First-principles data

Within r²SCAN, Cd₂MgO₅Zn₂ (Imm2) is found to have a bulk modulus K of 126 GPa.
PtSe₆SnTi (P312) was studied in HSE03, where its calculated E_gap equals 0.65 eV.
Within LDA, Al₂SeSi (I4̄2d) is found to have an average electron effective mass of 0.34 m_0.
Within TM, Al₂C (P6₃/mmc) is found to have a ΔHf of -0.02 eV atom⁻¹.
Within r²SCAN, Fe3N2 (I4/mmm) (+1.5% uniaxial strain along [100]) (remark: not the ground state; doubtful: the cells may be in different spin or electronic states, so their differences needn't come from the stated change) is found to have an average DOS within approximately ±0.4 eV of the Fermi level of 0.712 states/eV per atom, an ω_max(Γ) of the simulation cell of 634.7 cm-1, a largest on-site spin moment of 3.034 μB, an energy relative to the unstrained structure of -6.327 meV atom⁻¹ and an axial stress under uniaxial loading (tensile positive) of 3.922 GPa.
Within vdW-DF3-opt1, Sr4ZnCd (Cmmm) is found to have a ΔHf of -0.21 eV atom⁻¹.
AlAs₂Ga (R3̄m) was studied in r²SCAN, where its mean atomic volume equals 18.7 A^3/atom.
Within HSE06, cobalt distannide (CoSn₂) (I4/mcm) is found to have a ΔHf of 0.17 eV atom⁻¹.
Ge₂Pd₂Si (Cm) was studied in PET-OMat-S (machine-learned potential) (remark: without LO-TO splitting), where its highest-frequency Γ mode without LO–TO splitting equals 353 cm-1.
BrH₂La (R3̄m) (at 4.5 GPa) was studied in HSE06+BSE (remark: doubtful), where its binding energy of the lowest Q = 0 exciton equals 0.476 eV, its lowest bright exciton energy equals 3.290 eV and its n(589 nm) with excitonic effects equals 2.417.
Ga₂GeN₄Zn (Pmm2) was studied in r²SCAN (remark: without LO-TO splitting), where its highest-frequency Γ mode without LO–TO splitting equals 770 cm-1.
AsOsPd (F4̄3m) was studied in SOGGA (remark: without LO-TO splitting), where its highest-frequency Γ mode without LO–TO splitting equals 253 cm-1.
dicalcium pyrophosphate (Ca₂P₂O₇) (C2/m) was studied in r²SCAN+D3(BJ) (remark: without LO-TO splitting), where its highest-frequency Γ mode without LO–TO splitting equals 1115 cm-1.
AlAsGaInP₂ (C222₁) was studied in PBEsol, where its ΔHf equals -0.35 eV atom⁻¹.
Within r²SCAN, Al₂GeZr (I4/mmm) (remark: without LO-TO splitting) is found to have a highest-frequency Γ mode without LO–TO splitting of 318 cm-1.
Within rVV10, Pb2ZnO2BrCl (Cm) is found to have an average electron effective mass of 0.46 m_0.
Within PET-MAD-S 1.6 (machine-learned potential), Ga₆PSb₅ (P3m1) (remark: metallic, and in good metals electrons carry most of the heat; the lattice part leaves out scattering by electrons, so may be too high) is found to have a wavenumber of the lowest-lying optical phonon at the Brillouin zone centre (negative if imaginary) of 31.30 cm-1, a κl,avg (300 K) of 17.82 W m-1 K-1, a κ_lat ⊥ c at room temperature of 19.95 W m-1 K-1, a lattice contribution to the c-axis thermal conductivity at room temperature of 13.57 W m-1 K-1 and a directionally averaged lattice thermal conductivity at room temperature without isotope scattering of 18.14 W m-1 K-1.
La2Cu2I (P-6m2) was studied in r²SCAN, where its ΔHf equals -0.74 eV atom⁻¹.
Cu₃Ir (Pmmm) (on the lattice of IrRh3) was studied in PBEsol, where its electrical resistivity at 300 K equals 19.7 micro-ohm cm.
As₃In₄N (Cm) was studied in PBEsol, where its ω_max(Γ) of the simulation cell equals 482.0 cm-1.
Within LDA, AsBi₄Ga₃In₂ (Imm2) (on the lattice of In2Ga3AsSb4) is found to have an average DOS within approximately ±0.2 eV of the Fermi level of 0.090 states/eV per atom.
Within r²SCAN, AgGaZr₆ (Pm3̄) is found to have a cell parameter a of 5.515 Å, a ρ of 7.175 g cm⁻³ and a mean nearest-neighbour (NN) spacing of 2.839 Å.
Within PBEsol, Co₂MgMn (P4/mmm) is found to have a C12 of 116.2 GPa, a C13 of 113.2 GPa, a C33 of 188.2 GPa, a C44 of 113.5 GPa, a largest on-site spin moment of 1.957 μB and a Poisson's ratio (Voigt–Reuss–Hill average) of 0.266.
Within HISS, BaZrP2O8 (P-3m1) is found to have a calculated lowest direct bandgap of 6.794 eV.
CaLi₂Rb₂Se₄Zn (C222) (+2.25% shear strain between [010] and [001]) was studied in HSE06, where its calculated E_gap equals 3.04 eV.
MgZnSe2 (P-4m2) (at 2 GPa) was studied in LDA, where its mean atomic volume equals 23.3 A^3/atom.
CdF₆Pt (R3̄) was studied in r²SCAN, where its calculated E_gap equals 2.83 eV.
Within LDA, ClLaO₃Se (P2₁/m) (remark: without LO-TO splitting) is found to have a highest-frequency Γ mode without LO–TO splitting of 828 cm-1.
Sb2Te5 (Fdd2) (on the lattice of As2Te5) was studied in r²SCAN (remark: doubtful: it relaxed to a cell whose proportions differ from the given one's by over 8%), where its mean clamped-ion dielectric constant equals 8.815 and its isotropically averaged refractive index n(λ → ∞) equals 2.969.
Within HISS, gamma-magnesium orthogermanate (+1.5% uniaxial strain along [001]) (remark: without LO-TO splitting) is found to have a highest-frequency Γ mode without LO–TO splitting of 812 cm-1. When unstrained Mg2GeO4 (Fd-3m) is measured, the highest zone-centre phonon is 777 cm⁻¹ (powder, Raman).
Within r²SCAN, Cd₂HgMgS₄ (Pm) (+2.4% uniaxial strain along [001]) is found to have a cell parameter a of 6.684 Å, a unit-cell parameter b of 4.096 Å, a length of lattice vector c of 7.308 Å, a ρ of 4.798 g cm⁻³, a mean nearest-neighbour (NN) spacing of 2.506 Å and a shortest bond length from Mg to its first coordination sphere of 2.454 Å.
Within r²SCAN+rVV10, Ge₂Sn₃Te₁₀ (P3̄m1) (remark: doubtful: it relaxed to a cell whose proportions differ from the given one's by over 8%) is found to have a wavenumber of the lowest-lying optical phonon at the Brillouin zone centre (negative if imaginary) of -37.83 cm-1.